DFT results

## PdNF (P-1)
HSE06 results
electronic density of states near the Fermi level (within about 0.4 eV): 0.136 states/eV per atom

## Hf3GaC (Cmcm), Mn substituting for Hf (14-fold site), 5.56% Mn
rMS-RPBEl results
remark: doubtful: the run may have ended in a false, metastable or unconverged electronic or spin state
electronic density of states near the Fermi level (within about 0.4 eV): 0.597 states/eV per atom
total magnetization of the cell: 0.001 Bohr magnetons
highest spin magnetic moment among all atomic sites: 0.001 Bohr magnetons

## FeCoHfSi$_2$ (I$\bar{4}$m2)
HISS results
electronic density of states near the Fermi level (within about 0.4 eV): 0.248 states/eV per atom

## Ta$_3$ZnC$_2$ (P6$_3$/mmc), Zr dopant on a Ta site (6-fold site), site fraction 1/24
r²SCAN results
electronic density of states near the Fermi level (within about 0.4 eV): 0.365 states/eV per atom

## Ni$_2$InTe (Pbcm)
HSE12 results
electronic density of states near the Fermi level (within about 0.4 eV): 0.405 states/eV per atom

## MnAsSe$_2$S$_2$ (P$\bar{1}$)
rev-vdW-DF2 results
electronic density of states near the Fermi level (within about 0.4 eV): 0.352 states/eV per atom
DOS spin polarization near E$_F$: -9.86 %
highest spin magnetic moment among all atomic sites: 2.576 Bohr magnetons
mixing enthalpy with respect to C2/m MnAsSe$_4$ and C2/m MnAsS$_4$: 7.711 meV/atom

## L21 MnCo$_2$Ge
vdW-DF2 results
electronic density of states near the Fermi level (within about 0.4 eV): 0.408 states/eV per atom
DOS spin polarization near E$_F$: 61.28 %
highest spin magnetic moment among all atomic sites: 2.955 Bohr magnetons
measured: ordered moment 3.25 μB (for Mn, XMCD)

## WTiSi$_2$C$_4$ (P3m1)
MN15-L results
electronic density of states near the Fermi level (within about 0.4 eV): 0.253 states/eV per atom